tetragonal In₂Pb₂Sr [I4/mmm] was studied in PBEsol, where its V/N equals 31.5 Å³ per atom.
Cr3Pt [Pm-3n] was studied in r2SCAN, where its V/N equals 13.9 Å³ per atom. Measurements on it find a volume of 13.03 Å³/atom (diffraction).
tetragonal LiNiSb [P4/nmm] was studied in r2SCAN, where its V/N equals 17.0 Å³ per atom.
Within r2SCAN, tetragonal C₂N₇Na₅ [I4/mmm] is found to have a V/N of 13.1 Å³ per atom.
Within r²SCAN+rVV10, braggite PdPt₃S₄ is found to have a V/N of 17.0 Å³ per atom.
MgZn2-type Tc₂Zr was studied in r2SCAN, where its V/N equals 17.0 Å³ per atom. As measured, it has a volume of 17.01 Å³/atom (diffraction).
rhombohedral AsHgPTh [R3m] was studied in HSE06, where its V/N equals 33.1 Å³ per atom.
rhombohedral HgNaPd₃S₂ [R3̄m] was studied in r2SCAN, where its V/N equals 20.7 Å³ per atom.
tetragonal BaCu₂Sb₂ [I4/mmm] was studied in r2SCAN, where its V/N equals 24.2 Å³ per atom.
Within r²SCAN+rVV10, orthorhombic HISr [Pnma] is found to have a V/N of 26.8 Å³ per atom. As measured, HISr (P4/nmm) has a volume of 26.91 Å³/atom (diffraction).
Within r²SCAN+rVV10, hexagonal CaCuSi [P6₃/mmc] is found to have a V/N of 19.9 Å³ per atom.
PdSiSe [P213] was studied in LDA, where its V/N equals 17.0 Å³ per atom.